Simulation summary

Crystal	Space group	Case	Functional	Result	experiment
Re2P	Pnma	-	r2SCAN	bulk modulus K 316 GPa	bulk modulus = 304 GPa (powder)
Ba2Bi2Se5	Ima2	-	r2SCAN+rVV10	Ba 5p orbital occupancy per atom 6.0; barium 5p band centre (filled states only, valence band top at zero) -12.89 eV; Bi 6s orbital occupancy per atom 1.9; bismuth 6s band centre (filled states only, valence band top at zero) -10.52 eV; Bi 6p orbital occupancy per atom 2.4; Se 4p orbital occupancy per atom 4.9	-
CaYAuSe3	Cmcm	-	r2SCAN	conduction-band effective mass 0.48 m0	-
Ni7Rh2Cu2	P-1	-	r2SCAN	net spin moment 0.62 μ_B/atom	-
trigonal K$_3$IBr$_2$	P-3m1	-	HSE06	calculated minimum vertical gap between the valence and conduction bands 4.85 eV; calculated band gap including spin-orbit coupling 4.51 eV; calculated minimum direct band gap with spin-orbit coupling 4.51 eV	-
tetragonal Ti$_4$RhPd$_3$	P4/mmm	-	r2SCAN	11 component of the elastic stiffness tensor in Voigt notation 283 GPa; 12 component of the elastic stiffness tensor in Voigt notation 83.8 GPa; 13 component of the elastic stiffness tensor in Voigt notation 142 GPa; 33 component of the elastic stiffness tensor in Voigt notation 258 GPa; 44 component of the elastic stiffness tensor in Voigt notation 74.5 GPa; 66 component of the elastic stiffness tensor in Voigt notation 33.3 GPa	-
monoclinic NdS$_2$	P2$_1$/c	-	r2SCAN	mean Bader basin volume V$_{Bader}$ of Nd 18.2 Å3; mean Bader basin volume V$_{Bader}$ of S 24.2 Å3	-
monoclinic Sr$_2$FeNbO$_6$	P2$_1$/c	-	r2SCAN+U	separation of the two highest valence bands in the VBM spin channel 0.00 eV	-
tetragonal Ca$_2$MgZn$_3$Ga$_4$	P-4m2	-	r2SCAN	enthalpy of formation -0.37 eV per atom	-
orthorhombic TlAg$_6$O$_8$(NO$_3$)	Fmm2	-	r2SCAN	cell volume per atom 13.0 A^3/atom	-
monoclinic CaLaMnCrO$_6$	Pc	-	r2SCAN+U	11 component of the elastic stiffness tensor in Voigt notation 332 GPa; 12 component of the elastic stiffness tensor in Voigt notation 134 GPa; 13 component of the elastic stiffness tensor in Voigt notation 132 GPa; 22 component of the elastic stiffness tensor in Voigt notation 312 GPa; 23 component of the elastic stiffness tensor in Voigt notation 106 GPa; 33 component of the elastic stiffness tensor in Voigt notation 340 GPa	-
orthorhombic Pd$_3$Au$_2$Sn	Cmmm	119Sn Mössbauer spectrum	r2SCAN	chemical isomer shift of tin relative to SnO$_2$ or CaSnO$_3$ 1.52 mm/s; ΔE$_Q$(Sn) -0.16 mm/s; electric field gradient (EFG) V$_{zz}$ at tin nuclei 1.96 ×10²¹ V/m²; (V$_{xx}$ − V$_{yy}$)/V$_{zz}$ at the Sn site 0.31	-